Computed values

DFT-LDA predicts that BaSrLaRuO6 in R3, No. 146 (remark: not the ground state) has an enthalpy of formation of -2.7 eV/atom.

HSE06 hybrid DFT predicts that Rh2CuAl in Fm-3m, No. 225 has an electronic density of states near the Fermi level (within about 0.2 eV) of 0.470 states/eV per atom and an average v_F of 7.178 10⁵ m/s.

DFT-LDA gives Ca3LaAl8 in P3m1, No. 156 an electronic density of states near the Fermi level (within about 0.4 eV) of 0.535 states/eV per atom.

HSE06+BSE gives CsRbY2O4 in P-6m2, No. 187 a n at 589 nm including e–h interaction of 2.079.

HSE06 hybrid DFT gives Ca4CuZn in P4/mmm, No. 123 a computed E_gap of 0.0 eV.

HSE06 hybrid DFT gives CaScCu2Pb2 in P-3m1, No. 164 a single-crystal elastic constant C33 of 65.19 GPa, a single-crystal elastic constant C44 of 27.04 GPa, a Poisson's ratio (Voigt–Reuss–Hill average) of 0.254, an isotropic aggregate V_P of 3.586 km/s, a polycrystalline shear wave velocity of 2.059 km/s and a Debye temperature from elastic constants of 241.6 K.

LAK gives Sc3In3AlN7 in R3m, No. 160 a computed E_gap of 1.3 eV.

LAK gives BaAgC2 in P4/mmm, No. 123 an electronic density of states near the Fermi level (within about 0.2 eV) of 1.007 states/eV per atom.

HSE06 hybrid DFT gives K2Na2SiO4 in C2/m, No. 12 a volume per atom of 14 Å³ per atom.

MACE-MPA-0 (machine-learned potential) gives PdNi2InSb in P3m1, No. 156 a lowest zone-center optical phonon frequency (negative if imaginary) of 73.09 cm⁻¹.

DFT (PBEsol) predicts that SrPtSb2 in Cmmm, No. 65 has a lowest zone-center optical phonon frequency (negative if imaginary) of 57.32 cm⁻¹.

r2SCAN meta-GGA predicts that MgZnCd2Te2Se2 in Cm, No. 8 has an ε_∞ (isotropic average) of 6.405 and a long-wavelength index of refraction (isotropic average) of 2.531.

SCAN gives InAlSb2 in P3m1, No. 156 ((11-20) biaxial strain, ε = +4.5%) a volume per atom of 34 Å³ per atom.

PET-MAD-S 1.6 (machine-learned potential) gives chalcopyrite AgInTe2 (at p = 0.5 GPa) (remark: without LO-TO splitting) a highest optical phonon frequency at Γ of 163 cm⁻¹. When AgInTe2 (I-42d) at ambient pressure is measured, the highest zone-centre phonon is 168 cm⁻¹ (far-infrared reflectivity).

BLYP gives Zr5Te in C2/m, No. 12 an electronic density of states near the Fermi level (within about 0.2 eV) of 1.074 states/eV per atom.

DFT (PBEsol) gives Sn5S2Se3 in Immm, No. 71 a volume per atom of 25 Å³ per atom.